Compound; Space group; Case; experiment; Theory; Remark; Result
TbAl4; Imma; -; -; DFT-PBEsol; -; net magnetic moment 1.2 μB per atom
TiFeI6; R3; isolated sheet, 2 layers; -; rVV10; -; work function 5.3 eV
MgZnO2; Cm; Li dopant on a Mg site (Li_Mg), under -2% of biaxial strain in the (10-10) plane, 25% Li; -; revPBE+D3(BJ); doubtful: the moment doesn't fit the electron count, so bands are partly filled on this k-mesh; "net spin moment of the cell 0.554 μB; largest spin moment on one atom 0.121 μB"
rock-salt InN; Fm-3m; -; -; DFT-PBE; -; density of states within about 0.4 eV of the Fermi level 0.024 states/eV per atom
ideal β-cristobalite GeO2; -; -; GeO2 (P42/mnm): volume 9.21 Å³/atom (diffraction); MACE-MPA-0 (machine-learned potential); -; volume 21 Å³ per atom
MgZn5S3Te3; Pm; -; -; HSE06@PBE; -; "calculated widest gap near the Fermi level 1.601 eV; calculated gap between filled and empty levels 1.601 eV"
Ga4Al3InP8; Pm; -; -; DFT (r2SCAN); doubtful: it includes the strain energy of another functional's geometry; energy of mixing from GaAlP2 and GaInP2 in the Pm structure 3.164 meV/atom
Hf3TiO8; Fmm2; La substituting for Hf (4-fold site), 1 in 6; -; RPBE; -; "calculated widest gap near the Fermi level 3.280 eV; calculated gap between filled and empty levels 0.000 eV"
SnSi2CGe2; P3m1; Bi dopant on a Ge site (Bi_Ge) (3-fold site), under -2% of biaxial strain in the (0001) plane (on the ordered crystal's own axes), 1 in 8; -; DFT (r2SCAN); doubtful; "net spin moment of the cell 0.333 μB; largest spin moment on one atom 0.010 μB"
Sb2STe2; P21/m; -; -; PET-MAD-S 1.6 (machine-learned potential); -; elastic Debye temperature 154.9 K
hcp Ni(10-10) slab; P63/mmc; 8.5 Å film; -; DFT-PBEsol; -; "mean distance to the nearest neighbour 2.399 Å; distance between the film's outermost nuclei 6.826 Å; shortest distance between two atoms 2.377 Å"
Sb4SSe2Te3; Cm; -; -; r²SCAN+rVV10; -; calculated band gap 0.3 eV
fluorite-type CoSi2(111) slab; -; 15.3 Å film; -; DFT-PBEsol; -; "mean distance to the nearest neighbour 2.288 Å; distance between the film's outermost nuclei 13.61 Å; shortest distance between two atoms 2.269 Å"
Cd5AgIn2; I4/mmm; -; -; vdW-DF-C09; -; density of states within about 0.4 eV of the Fermi level 0.342 states/eV per atom
Fe; -; (111) slab, about 8 Å thick, with Mn for the outermost Fe; -; PW91; -; net magnetic moment 2.7 μB per atom
InGaSeTe; -; isolated sheet; -; DFT-PBE; doubtful; ionization potential 5.1 eV